Calculated properties

Compound, Space group, Case, Functional, Remark, net spin moment [μB per atom], lab value
1T-CrTe2, -, on the lattice of NbTe2, r2SCAN+rVV10, -, 0.83, unstrained CrTe2 (P-3m1): saturation moment per atom 0.5667 μB
C2N2TiW3, P3m1, -, DFT-PBEsol, -, 0.06, -
Fe6GaTa, P4/mmm, -1.5% uniaxial strain along [001], DFT-PBEsol, -, 1.42, -
Co2InAg3Au4, Amm2, -, hybrid DFT (HSE06), not the ground state, 0.47, -
CNiO5, P1, spins parallel, r2SCAN+rVV10, -, 0.29, -
AgDySe2, R-3m, -, DFT-PBEsol, -, 1.24, -
Hf4Fe4Cu2Rh2AlIn3, Fmm2, +0.5% biaxial strain in the (001) plane, DFT-PBEsol, -, 0.00, -
Fe2LaSn, P63/mmc, on the lattice of LaFe2Ge, hybrid DFT (HSE06), -, 1.03, -
Ge2Ni2Np, P4/mmm, +1.5% uniaxial strain along [001], DFT (r2SCAN), -, 0.06, -
AsNpTe, P4/nmm, +1% uniaxial strain along [001], BEEF-vdW, -, 1.21, -
H4MnO2Cl2, C2/m, -, DFT (LDA), not the ground state, 0.56, -
CoPd, Pmma, +1.5% biaxial strain in the (001) plane, vdW-DF, -, 1.10, "unstrained CoPd (alloy, Fm-3m): saturation moment per atom 1.165 μB (magnetic induction)"
FeIr3, P63/mmc, on the lattice of MoIr3, DFT (r2SCAN), -, 0.86, -
Br5Cs2Ir, P4/mmm, -, DFT (LDA), -, 0.00, -
MnO8Sn2Ta, Cmm2, -, HSE12, -, 0.33, -
SrIrRhO6, P-31m, -, SOGGA, -, 0.08, -
CoCsCuS2, I-4m2, +3% uniaxial strain along [001], optB86b-vdW, -, 0.53, -
As2PdU, P4/nmm, -, PBEsol+SOC, -, 0.24, -
NpIr2Si2, P4/nmm, +1.5% uniaxial strain along [001], r2SCAN+SOC, not the ground state, 0.67, -
FePd, Pmma, -, DFT (r2SCAN), -, 1.71, "FePd (disordered fcc, Fm-3m): saturation moment per atom 1.5 μB (298 K, atomically disordered)"
BiCrPt6, P4/mmm, -, rSCAN, -, 0.48, -
Cs2F6Fe, P-3m1, spins ferromagnetic, DFT (LDA), -, 0.22, -
Cu2Sb-type AlGeMn, -, -0.75% biaxial strain in the (001) plane, hybrid DFT (HSE06), -, 1.02, "AlGeMn (P4/nmm): net moment 0.567 μB/atom (extrapolated to 0 K, by magnetisation measurements, on a single crystal)"
CPbTm3, Pm-3m, -, DFT (LDA), -, 0.98, -